First-principles data

SevenNet-0 (machine-learned potential) gives Fe3Se3S (#166) (remark: without LO-TO splitting) a maximum zone-center phonon frequency (no LO-TO splitting) of 268 cm⁻¹.

PET-OMat-S (machine-learned potential) predicts that NiAu5Ga2Bi2 intermetallic (#156) (remark: doubtful: it relaxed to a cell whose proportions differ from the given one's by over 8%; without LO-TO splitting) has a maximum zone-center phonon frequency (no LO-TO splitting) of 185 cm⁻¹.

r2SCAN+D3(BJ) predicts that C10H10Cl6IN2P (#12) (remark: without LO-TO splitting) has a maximum zone-center phonon frequency (no LO-TO splitting) of 3217 cm⁻¹.

HSE06 hybrid DFT predicts that InAl2As2Sb (#8) (remark: without LO-TO splitting) has a maximum zone-center phonon frequency (no LO-TO splitting) of 354 cm⁻¹.

GGA-PBEsol gives cesium mercury indium chloride (CsHgInCl6) (#149) (remark: without LO-TO splitting) a maximum zone-center phonon frequency (no LO-TO splitting) of 260 cm⁻¹.

PET-OMat-S (machine-learned potential) gives hafnium indium nitride (Hf5In2N3) (#166) (remark: without LO-TO splitting) a maximum zone-center phonon frequency (no LO-TO splitting) of 518 cm⁻¹.

r2SCAN meta-GGA predicts that rubidium silver cobalt chloride (Rb2AgCoCl6) (#164) (remark: without LO-TO splitting) has a maximum zone-center phonon frequency (no LO-TO splitting) of 318 cm⁻¹.

r2SCAN meta-GGA gives ordered Hg0.5Zn0.5Se (#186) (remark: without LO-TO splitting) a maximum zone-center phonon frequency (no LO-TO splitting) of 230 cm⁻¹.

PET-OMat-S+D3(BJ) (machine-learned potential) gives COS (#160) (at p = 3 GPa) (remark: without LO-TO splitting) a maximum zone-center phonon frequency (no LO-TO splitting) of 2028 cm⁻¹. When COS (R3m) is measured, the highest zone-centre phonon is 2004 cm⁻¹ (film, 65 K, infrared transmission at normal incidence).

MEAM (force field) gives CoNi5 intermetallic (#12) (remark: without LO-TO splitting) a maximum zone-center phonon frequency (no LO-TO splitting) of 315 cm⁻¹.

GGA-PBEsol gives RbBrF (#139) (remark: without LO-TO splitting) a maximum zone-center phonon frequency (no LO-TO splitting) of 297 cm⁻¹.

EAM (force field) predicts that Fe3Pt8 intermetallic (#12) (remark: without LO-TO splitting) has a maximum zone-center phonon frequency (no LO-TO splitting) of 209 cm⁻¹.